rev-vdW-DF2 run on trigonal TiHf2Se4Te2 in P3m1 (remark: doubtful) finished: density of states within about 0.2 eV of the Fermi energy = 0.216 states/eV per atom
DFT-r2SCAN run on germanium monoselenide (GeSe), nanosheet, isotropic in-plane strain of +1% (remark: doubtful) finished: E_vac − E_CBM = 3.32 eV
rev-vdW-DF2 run on 1T-hafnium disulphide in P-3m1 (remark: doubtful: it includes the strain energy of another functional's geometry) finished: enthalpy of formation = -1.73 eV per atom
PBE+U run on rhombohedral Sr3MnPtO6 (strontium manganese platinum oxide) in R-3c finished: enthalpy of formation = -2.46 eV per atom
r2SCAN+D3(BJ) run on orthorhombic water (H2O) in C2221 finished: calculated minimum direct band gap = 6.142 eV; vs measured: H2O (ice, P63/mmc): optical gap 7.4 eV (ultraviolet absorption edge)
GFN1-xTB (tight binding) run on 3R-tungsten diselenide, at 3 GPa finished: volume per atom = 17.9 Å^3/atom; vs measured: WSe2 (P63/mmc) at ambient pressure: volume 20.15 Å³/atom (diffraction)
DFT-PBEsol run on Bh CoPt in P-6m2 (remark: without LO-TO splitting) finished: maximum zone-center phonon frequency (no LO-TO splitting) = 259 cm-1
DFT-PBE run on Ag9InGeBi in P3m1 finished: volume per atom = 19.4 Å^3/atom
rigid-ion Morse (force field) run on orthorhombic MgZn2O3 (magnesium zinc oxide) in Cmc21, Cmc21-type order, 44% pairs of dissimilar atoms finished: relative energy vs. the Cmc21 ordering with 56% heteroatomic pairs = 0.209 meV atom⁻¹
DFT-PBEsol run on MgGdCo4 in F-43m (remark: not the ground state) finished: enthalpy of formation = -0.10 eV per atom
DFT-PBEsol run on trigonal Au-Ag-Pd-Sn compound AuAgPdSn in P3m1 finished: enthalpy of formation = 0.08 eV per atom
DFT-PBE run on trigonal MoNbSSe3 in P3m1 finished: density of states within about 0.2 eV of the Fermi energy = 0.452 states/eV per atom
PET-OMat-S (machine-learned potential) run on cubic CuGaSi (copper gallium silicide) in P-43m finished: bulk modulus B = 85 GPa
DFT-HSE06 run on orthorhombic Ge3SSe2 in Immm finished: calculated band gap = 0.00 eV
DFT-PBEsol run on hexagonal Al-V compound AlV in P-6m2, +0.75% (0001) biaxial strain finished: volume per atom = 14.3 Å^3/atom
RPBE run on monoclinic PtIrSi (platinum iridium silicide) in Pm finished: volume per atom = 14.9 Å^3/atom
DFT-PBE run on hexagonal Ag-In compound AgIn in P-6m2, under uniaxial strain of +2.25% in the [11-20] direction, other dimensions fixed finished: density of states within about 0.2 eV of the Fermi energy = 0.325 states/eV per atom, ⟨vF⟩ = 10.95 10⁵ m/s, energy difference ΔE with respect to the unstrained lattice = 2.218 meV atom⁻¹, uniaxial stress (tension positive) = 1.411 GPa
MACE-MPA-0 (machine-learned potential) run on orthorhombic FeCoSi4 (iron cobalt silicide) in Imma finished: volume per atom = 13.0 Å^3/atom
DFT-PBE run on cubic Mg-Pb compound MgPb3 in Pm-3m finished: wavenumber of the lowest-lying optical phonon at the Brillouin zone centre (negative if imaginary) = 35.97 cm-1
rev-vdW-DF2 run on Sc3Zn in Pm-3m finished: volume per atom = 20.8 Å^3/atom
DFT-PBE run on cubic NaSr2OsS6 (sodium strontium osmium sulfide) in Fm-3m, at 6 GPa finished: density of states within about 0.2 eV of the Fermi energy = 0.822 states/eV per atom
rev-vdW-DF2 run on monoclinic tungsten diphosphide (WP2) in C2/m finished: density of states within about 0.2 eV of the Fermi energy = 0.303 states/eV per atom
DFT-PBE run on Ga3AlAs4 in P3m1 finished: Debye temperature derived from elastic moduli = 333.7 K
PET-OMAD-S (machine-learned potential) run on tetragonal PbSnC2 (lead tin carbide) in P-4m2 finished: enthalpy of formation = 1.13 eV per atom